| formula | space group | system | method | remark | result | experiment |
|---|---|---|---|---|---|---|
| Ge3Se2O4 | C2 | - | WC | - | average electron effective mass 0.28 m_e | - |
| InGa3TeSe3 | P3m1 | +2% biaxial strain in the (0001) plane | PBE+D3(BJ) | - | mean atomic volume 28 Å^3/atom | - |
| Cd3Hg3S3TeSe2 | P31m | - | PET-OMAD-S (machine-learned potential) | - | enthalpy of formation -0.3 eV/atom | - |
| InGaN₂ | P3m1 | biaxially strained by +1.5% in the (10-10) plane | GFN1-xTB (tight binding) | without LO-TO splitting | ω_max(Γ) 450 cm-1 | - |
| Mg₃ZnO₄ | Cmmm | - | GGA-PBEsol | - | cell length a 5.971 Å; lattice constant b 8.453 Å; c 2.993 Å; mass density 4.447 g/cm3; average nearest-neighbor distance ⟨d_NN⟩ 2.103 Å | - |
| NiAgSi₄ | P4/mmm | biaxially strained by -2% in the (001) plane | SevenNet-0 (machine-learned potential) | - | E_strain 3.207 meV per atom; mean biaxial stress (tension positive) -1.650 GPa | - |
| spinel Y₂CdS₄ | Fd-3m | +3% equibiaxial strain in (001), other strain components zero | LDA | - | average electron effective mass 0.19 m_e | - |
| PbRuO3Se | Amm2 | on the lattice of PbRuO3S | GGA-PBE | - | mean density of states in a window of roughly ±0.2 eV centred on E_F 0.622 states/eV per atom; near-E_F spin polarization -5.79 %; largest local spin magnetic moment μ_spin 0.911 μ_B | - |
| Nb₂O₅ | Pmmn | - | GGA-PBEsol | - | calculated E_g^dir 2.896 eV | Nb2O5 (orthorhombic, Pbam): band gap = 3.5 eV |
| AlIn2GaO6 | R3 | -1.5% biaxial strain in the (0001) plane | PBE+D3(BJ) | - | E_strain 6.499 meV per atom; mean biaxial stress (tension positive) -6.049 GPa | - |
| Sc₄InAl₂GaN₈ | P2/m | uniaxial ε_[010] = +2%, ε_⊥ = 0 | r2SCAN+rVV10 | - | average electron effective mass 0.34 m_e | - |
| Cu₅NiSn₂ | Pmm2 | -1.6% uniaxial deformation along [010] | GGA-PBE | - | longest Sn–neighbour distance in the first coordination sphere 2.817 Å; mean lateral strain ε_lat 0.518 % | - |
| BiSeI | Pnma | cell parameters taken from BiSI | r2SCAN+D3(BJ) | - | average electron effective mass 0.29 m_e | - |
| Ta2SiGe | Immm | - | r2SCAN+rVV10 | - | mean density of states in a window of roughly ±0.2 eV centred on E_F 0.437 states/eV per atom; average v_F 7.218 10⁵ m/s | - |
| FeCo₂MoO₆ | R3 | - | r²SCAN | - | largest local spin magnetic moment μ_spin 4.000 μ_B | - |
| spinel MgAl₂S₄ | - | biaxially strained by +0.5% in the (001) plane | MACE-MPA-0 (machine-learned potential) | - | mean atomic volume 19 Å^3/atom | unstrained MgAl2S4 (Pnma): volume = 19.10 Å³/atom (diffraction) |
| ZrMoN₂ | P-6m2 | biaxially strained by +3% in the (0001) plane | SevenNet-l3i5 (machine-learned potential) | - | E_strain 26.60 meV per atom; mean biaxial stress (tension positive) 11.38 GPa | - |
| B2 ScRh | Pm-3m | - | GGA-PBEsol | - | mean atomic volume 16 Å^3/atom | volume = 16.45 Å³/atom (diffraction) |
| V₂Se₈I | I422 | - | PET-OMat-S (machine-learned potential) | - | elastic stiffness coefficient c44 2.18 GPa; Poisson's ratio from the Hill-averaged bulk and shear moduli 0.311 | - |
| In2YAlN4 | P3m1 | +0.75% biaxial strain in the (0001) plane | PET-OMAD-S (machine-learned potential) | - | mean atomic volume 15 Å^3/atom | - |
| InCu₇O₄ | P2/m | - | MACE-MPA-0 (machine-learned potential) | without LO-TO splitting | ω_max(Γ) 590 cm-1 | - |
| LiOH | P4/nmm | -2.4% uniaxial deformation along [110] | PBEsol+D3(BJ)-ATM | - | mean atomic volume 8 Å^3/atom | unstrained LiOH (P4/nmm): volume = 9.08 Å³/atom (diffraction) |
| AgFeSnO₄ | Pmc2₁ | - | r²SCAN | - | largest local spin magnetic moment μ_spin 4.140 μ_B | - |
| PbRuP₂ | R3m | - | GGA-PBEsol | - | mean atomic volume 22 Å^3/atom | - |